Simulation summary

Within r2SCAN, 1T-Sc₂CCl₂ in P3̄m1 is found to have a density of 3.06 g/cm³, an energy above competing phases of -61 meV/atom and a cohesive energy of 5.48 eV/atom.
KSi3AsSe5 in P1 was studied in HSE06, where its computed least direct gap equals 2.50 eV.
Tl₄V₂O₇ in P3̄m1 was studied in r2SCAN+rVV10, where its shear modulus equals 17 GPa and its Young's modulus equals 46 GPa.
Within r2SCAN, SiClF₃ in R3m is found to have a density of 1.85 g/cm³, an energy above competing phases of 20 meV/atom and a cohesive energy of 4.60 eV/atom.
Within r2SCAN+rVV10, K₂TlTaS₄ in Ama2 is found to have a computed least direct gap of 3.02 eV.
Within r2SCAN+U, ScMoF₆ in Fm3̄m is found to have a net magnetic moment of 0.00 μB per atom.
ThGe in Fm-3m was studied in r2SCAN, where its volume equals 28.3 Å³ per atom. In experiments on it, the volume is 27.45 Å³/atom (diffraction).
Within r2SCAN+rVV10, LaPBr in C2/m is found to have a net magnetic moment of 0.00 μB per atom.
Within HSE06, ordered LuI₁.₂₅Cl₁.₇₅ in C2 is found to have a computed band gap of 4.33 eV.
K₂MnTe₂ in Ibam was studied in r2SCAN+rVV10, where its computed band gap equals 2.66 eV.
Mn₃Co₄SiC in Pmmm was studied in r2SCAN, where its density equals 7.47 g/cm³, its cohesive energy equals 4.73 eV/atom and its states at Fermi level equals 0.45 per eV per atom.
TmAg₄Zn in Cmc2₁ was studied in r2SCAN (remark: 4f moments left out), where its net magnetic moment equals 0.00 μB per atom.
Within r2SCAN+rVV10, KLiCdS₂ in R3m is found to have a density of 3.22 g/cm³, an energy above competing phases of 25 meV/atom and a cohesive energy of 3.22 eV/atom.
TmMn₆Ge₆ in P6/mmm was studied in r2SCAN, where its volume equals 14.4 Å³ per atom. Experimentally, it has a volume of 14.72 Å³/atom (diffraction).
Within r2SCAN, MgP₂H₄ in P4̄m2 is found to have a volume of 18.2 Å³ per atom.
Within r2SCAN, lonsdaleite-type Sn is found to have a volume of 35.4 Å³ per atom. Experiment gives Sn (I41/amd) a volume of 27.06 Å³/atom (298 K, diffraction).